Calculations on C9H18N2O2 [P-1] with r2SCAN + SOC yield an Eg (r2SCAN+SOC) of 4.58 eV.
Calculations on YScS2Br2 [Pmm2] with r2SCAN + SOC yield an Eg (r2SCAN+SOC) of 2.48 eV.
Calculations on Ca4Bi2O [I4/mmm] with r2SCAN + SOC yield an Eg (r2SCAN+SOC) of 0.65 eV.
Calculations on CSO3ClF3 [P21/c] with r2SCAN + SOC yield an Eg (r2SCAN+SOC) of 5.37 eV.
Calculations on Sr3Lu4O9 [R32] with r2SCAN + SOC yield an Eg (r2SCAN+SOC) of 3.34 eV.
Calculations on C2H6TeI2 [C2/c] with r2SCAN + SOC yield an Eg (r2SCAN+SOC) of 1.74 eV.
Calculations on LaBr3 [Cmcm] with r2SCAN + SOC yield an Eg (r2SCAN+SOC) of 3.10 eV. In experiments on LaBr3 (P63/m), the band gap is 5.9 eV.
With r2SCAN + SOC, we obtain for K3PaSn2S6 [C2/m] an Eg (r2SCAN+SOC) of 1.12 eV.
With r2SCAN + SOC, we obtain for Sr5Ga2P6 [Pbam] an Eg (r2SCAN+SOC) of 0.35 eV.
Calculations on Ag5(PO4)Se [P4/nmm] with r2SCAN + SOC yield an Eg (r2SCAN+SOC) of 0.61 eV.
With r2SCAN + SOC, we obtain for C23H45N3O3 [P1] an Eg (r2SCAN+SOC) of 5.28 eV.
Calculations on AcAlWO6 [P-31c] with r2SCAN + SOC yield an Eg (r2SCAN+SOC) of 3.31 eV.
With r2SCAN + SOC, we obtain for Y3CuSiSe7 [P63] an Eg (r2SCAN+SOC) of 1.81 eV.
With r2SCAN + SOC, we obtain for Ag3Bi3ZrSe8 [R-3m] an Eg (r2SCAN+SOC) of 0.39 eV.
With r2SCAN + SOC, we obtain for InAlO3 [Pnma] an Eg (r2SCAN+SOC) of 3.21 eV.
Calculations on huntite-type LuAl3(BO3)4 with r2SCAN + SOC yield an Eg (r2SCAN+SOC) of 6.43 eV.
Calculations on MgCdTe2 [Amm2] with r2SCAN + SOC yield an Eg (r2SCAN+SOC) of 1.69 eV.
With r2SCAN + SOC, we obtain for Cs2TiSe4 [C2/m] an Eg (r2SCAN+SOC) of 1.82 eV.
With r2SCAN + SOC, we obtain for PdPtCl6 [C2/m] an Eg (r2SCAN+SOC) of 0.61 eV.
With r2SCAN + SOC, we obtain for C14H20N2O2 [P21/c] an Eg (r2SCAN+SOC) of 3.25 eV.
Calculations on C11H8O3 [C2/c] with r2SCAN + SOC yield an Eg (r2SCAN+SOC) of 2.17 eV.
Calculations on C10H12Br2O2 [P-1] with r2SCAN + SOC yield an Eg (r2SCAN+SOC) of 2.49 eV.
Calculations on BaZnF4 [Pnma] with r2SCAN + SOC yield an Eg (r2SCAN+SOC) of 5.33 eV.
With r2SCAN + SOC, we obtain for Cs2PbSn2S4 [C2/m] an Eg (r2SCAN+SOC) of 0.95 eV.